Calculated properties

* InN2Sc (R-3m), biaxially strained by +1.5% in the (0001) plane: DFT (PBEsol) (remark: without LO-TO splitting) highest zone-center phonon frequency 562 cm⁻¹
* GeSi3 (C2), biaxially strained by -3% in the (001) plane: GFN1-xTB (tight binding) (remark: without LO-TO splitting) highest zone-center phonon frequency 497 cm⁻¹ [measured: Si0.75Ge0.25 (diamond-type random alloy, Fd-3m): highest zone-centre phonon = 502 cm⁻¹ (film, 300 K, Raman scattering)]
* CuPt-ordered Ga2PAs (R3m): DFT (PBEsol) (remark: without LO-TO splitting) highest zone-center phonon frequency 350 cm⁻¹
* Au4P4PbSn (Amm2): PET-OMat-S (machine-learned potential) (remark: without LO-TO splitting) highest zone-center phonon frequency 485 cm⁻¹
* Al2Ga2PSb3 (Pm), biaxially strained by +0.75% in the (001) plane: DFT (PBEsol) (remark: without LO-TO splitting) highest zone-center phonon frequency 391 cm⁻¹
* SSeV (P-6m2): PBE+D3(BJ) (remark: without LO-TO splitting) highest zone-center phonon frequency 413 cm⁻¹
* Al3Cu2Ir (Fmm2): SevenNet-l3i5 (machine-learned potential) (remark: doubtful: it relaxed to a cell whose proportions differ from the given one's by over 8%; without LO-TO splitting) highest zone-center phonon frequency 371 cm⁻¹
* Cd2S3SeZn2 (P3m1), (0001) plane strained biaxially by +3%, remaining dimensions unchanged: DFT (PBEsol) (remark: without LO-TO splitting) highest zone-center phonon frequency 312 cm⁻¹
* CsCu3O2 (P-3m1): PBE+U (remark: without LO-TO splitting) highest zone-center phonon frequency 591 cm⁻¹
* AgO3Ta (Pm-3m): DFT (PBE) (remark: without LO-TO splitting) highest zone-center phonon frequency 526 cm⁻¹
* Al2AsP (P3m1), biaxially strained by +1% in the (0001) plane: DFT (PBE) (remark: without LO-TO splitting) highest zone-center phonon frequency 400 cm⁻¹
* TiMoCoAl (Pmmm), +3% biaxial strain in the (010) plane, other dimensions held: DFT (PBE) (remark: without LO-TO splitting) highest zone-center phonon frequency 341 cm⁻¹
* Ag4Br3Cl (Pm-3m): DFT (PBE) (remark: without LO-TO splitting) highest zone-center phonon frequency 126 cm⁻¹
* BiLiO2 (P4mm): MACE-MPA-0+D3(BJ) (machine-learned potential) (remark: without LO-TO splitting) highest zone-center phonon frequency 492 cm⁻¹
* S3SeSn2, nanosheet: PET-OMat-S (machine-learned potential) (remark: without LO-TO splitting) highest zone-center phonon frequency 332 cm⁻¹
* C2NbSi (P63mc): r2SCAN meta-GGA (remark: without LO-TO splitting) highest zone-center phonon frequency 715 cm⁻¹
* Bi (I41/amd): DFT-LDA (remark: without LO-TO splitting) highest zone-center phonon frequency 81 cm⁻¹ [measured: Bi (rhombohedral, R-3m): highest zone-centre phonon = 100 cm⁻¹ (inelastic neutron scattering)]
* B6P (R-3m), at 1.5 GPa: PET-OMat-S (machine-learned potential) (remark: without LO-TO splitting) highest zone-center phonon frequency 1044 cm⁻¹
* Bi4CaMn2Sr (P4mm): PET-OMat-S (machine-learned potential) (remark: not the ground state; without LO-TO splitting) highest zone-center phonon frequency 170 cm⁻¹
* tetragonal O2Zr, [100] axis strained uniaxially by +2%: DFT (PBEsol) (remark: without LO-TO splitting) highest zone-center phonon frequency 639 cm⁻¹ [measured: unstrained O2Zr (tetragonal, P42/nmc): highest zone-centre phonon = 648 cm⁻¹ (powder, Raman spectroscopy)]
* GeSiO4 (Cmmm): PET-OMat-S (machine-learned potential) (remark: without LO-TO splitting) highest zone-center phonon frequency 839 cm⁻¹
* AlN2Sc (R3m), (10-10) plane strained biaxially by +1.5%, remaining dimensions unchanged: DFT (PBEsol) (remark: without LO-TO splitting) highest zone-center phonon frequency 656 cm⁻¹
* O9SnSr3Zr2 (P4/mmm): SevenNet-l3i5 (machine-learned potential) (remark: without LO-TO splitting) highest zone-center phonon frequency 743 cm⁻¹
* SnSSe, sheet: PET-OMAD-S (machine-learned potential) (remark: without LO-TO splitting) highest zone-center phonon frequency 321 cm⁻¹
* BiSScTe2 (R3m): MACE-MPA-0+D3(BJ) (machine-learned potential) (remark: without LO-TO splitting) highest zone-center phonon frequency 227 cm⁻¹
* SeSnTe, nanosheet: DFT (PBE) (remark: without LO-TO splitting) highest zone-center phonon frequency 186 cm⁻¹
* BaH4Sr (P4/mmm): DFT (PBE) (remark: without LO-TO splitting) highest zone-center phonon frequency 956 cm⁻¹
* S2SeTeZn4 (P3m1): PET-OMat-S (machine-learned potential) (remark: without LO-TO splitting) highest zone-center phonon frequency 309 cm⁻¹
* Nb3O8W (Pmmm): PET-OMat-S (machine-learned potential) (remark: without LO-TO splitting) highest zone-center phonon frequency 682 cm⁻¹
* CuScTe2 (P3m1), [11-20] axis strained uniaxially by +2%: DFT (PBE) (remark: without LO-TO splitting) highest zone-center phonon frequency 215 cm⁻¹
* Cu4FN (P-43m): DFT (PBEsol) (remark: without LO-TO splitting) highest zone-center phonon frequency 698 cm⁻¹
* Te4TiZr, nanosheet, +1.2% equibiaxial in-plane strain: r²SCAN+D3(BJ)-ATM (remark: without LO-TO splitting) highest zone-center phonon frequency 246 cm⁻¹